Formula & Symmetry & System & Functional & Remark & Result & expt. \\
\hline
TaNb2C3 & Immm & +3% shear strain between [010] and [100] & PET-OMat-S (machine-learned potential) & - & strain energy 4.183 meV/atom; shearing stress (τ) 3.998 GPa & - \\
rhombohedral Si$_2$CGe & R3m & biaxially strained by +0.8% in the (0001) plane & GFN1-xTB (tight binding) & - & volume per atom 17 Å³/atom & - \\
M'-YTaO4 & P2/c & -2.25% biaxial strain in the (001) plane & HSE06 & - & computed direct band gap 6.034 eV & unstrained YTaO4 (C2/c): band gap 5.0 eV (transmittance) \\
tetragonal Li$_2$Hf$_2$O$_5$ & P4/mmm & - & MACE-MPA-0 (machine-learned potential) & - & volume per atom 14 Å³/atom & - \\
orthorhombic Ba$_4$AlSn$_3$ & Pmm2 & - & PET-MAD-S 1.6 (machine-learned potential) & - & lowest zone-centre optic mode frequency (negative when imaginary) 30.01 1/cm & - \\
rhombohedral Ti$_3$MoCo$_8$ & R3m & - & revPBE & doubtful: it includes the strain energy of another functional's geometry & ΔE$_f$ -0.1 eV atom⁻¹ & - \\
monoclinic ZnCdSi$_2$O$_6$ & Cm & - & PBEsol & - & volume per atom 10 Å³/atom & - \\
Cs4PbCTe & R3m, rhombohedral & - & PBE & - & effective mass of electrons 1.59 mₑ & - \\
tetragonal TiZrO$_4$ & P$\bar{4}$m2 & - & PBE & - & crystallographic density D$_x$ 5.173 g/cc; mean nearest-neighbour distance 1.992 angstrom; length of lattice vector a 3.516 angstrom; unit-cell parameter c 5.273 angstrom; average of the 4 shortest interatomic distances from the Ti site 1.963 angstrom & TiZrO4 (orthorhombic, Pbcn): density 5.15 g/cm³ (theoretical density from unit cell) \\
TaNiSi & F-43m & - & PBE & - & length of lattice vector a 5.667 angstrom; crystallographic density D$_x$ 9.769 g/cc; mean nearest-neighbour distance 2.454 angstrom & - \\
orthorhombic SnGeSeTe & Pmn2$_1$ & - & rev-vdW-DF2 & - & length of lattice vector a 4.195 angstrom; lattice parameter b 11.71 angstrom; unit-cell parameter c 4.493 angstrom; crystallographic density D$_x$ 5.989 g/cc; mean nearest-neighbour distance 2.768 angstrom & - \\
1T-HfSe2 & P-3m1 & - & r²SCAN+rVV10 & - & ΔE$_f$ -1.6 eV atom⁻¹ & - \\
orthorhombic KLuHf$_2$Se$_6$ & Amm2 & - & PET-OMat-S (machine-learned potential) & without LO-TO splitting & highest-frequency Γ mode without LO–TO splitting 253 1/cm & - \\
tetragonal Ti$_2$WMoAl$_{12}$ & I4/mmm & at 6 GPa & PBEsol & - & volume per atom 14 Å³/atom & - \\
orthorhombic bismuth sesquioxide & Fdd2 & - & HSE06@PBE & - & computed direct band gap 3.409 eV & Bi2O3 (β, tetragonal, P-421c): band gap 2.58 eV \\
tetragonal Nb$_3$Ti$_2$N$_5$ & I4/mmm & - & PW91 & - & volume per atom 11 Å³/atom & - \\
Zr2CoCu & Pm & +0.75% uniaxial strain along [001] & PBEsol & - & largest Co–ligand distance in the first coordination shell 2.759 angstrom & - \\
tetragonal HfZr$_3$O$_8$ & P$\bar{4}$2m & - & AM05 & - & effective mass of electrons 0.79 mₑ & - \\
hexagonal tantalum(III) nitride & P$\bar{6}$m2 & - & r²SCAN & - & bulk modulus B 361 GPa & bulk modulus 369 GPa (powder, synchrotron XRD in a diamond anvil cell to 41 GPa) \\
orthorhombic K$_3$TaNb$_2$O$_9$ & Cmmm & - & PBEsol & - & length of lattice vector a 5.639 angstrom; lattice parameter b 16.92 angstrom; unit-cell parameter c 3.987 angstrom; crystallographic density D$_x$ 5.483 g/cc; mean nearest-neighbour distance 2.157 angstrom; shortest Nb–neighbor distance in the first coordination shell 1.992 angstrom & - \\
trigonal GaB$_2$AsSb$_2$ & P3m1 & - & PET-OMat-S (machine-learned potential) & - & volume per atom 20 Å³/atom & - \\
tetragonal K$_4$OI$_2$ & I4/mmm & biaxially strained by -1% in the (100) plane & PBE & - & volume per atom 36 Å³/atom & - \\
rhombohedral HgMgSeTe & R3m & +6.75% shear, axes [11$\bar{2}$0] and [0001] & PBE0@PBE & - & computed direct band gap 1.608 eV & - \\
wurtzite indium monoantimonide & P6$_3$mc & - & r²SCAN+SOC & - & volume per atom 35 Å³/atom & InSb (F-43m): volume 34.12 Å³/atom (diffraction) \\